With r²SCAN, we obtain for ZnRhF7 (Imma, orthorhombic) (remark: the magnetic order is undecided) a largest atomic moment of 0.96 μB and a magnetisation of 0.18 T.
With r²SCAN, we obtain for MoFe6Sn4 (I4/mmm, tetragonal) a volume of 17.6 Å³/atom.
With r²SCAN, we obtain for BiVO4 (I41/acd, tetragonal) a formation energy of -2.09 eV/atom.
With HSE06, we obtain for alpha-Li2O a computed band gap of 6.64 eV. Experimentally, Li2O (Fm-3m) has an optical gap of 6.6 eV (optical absorption).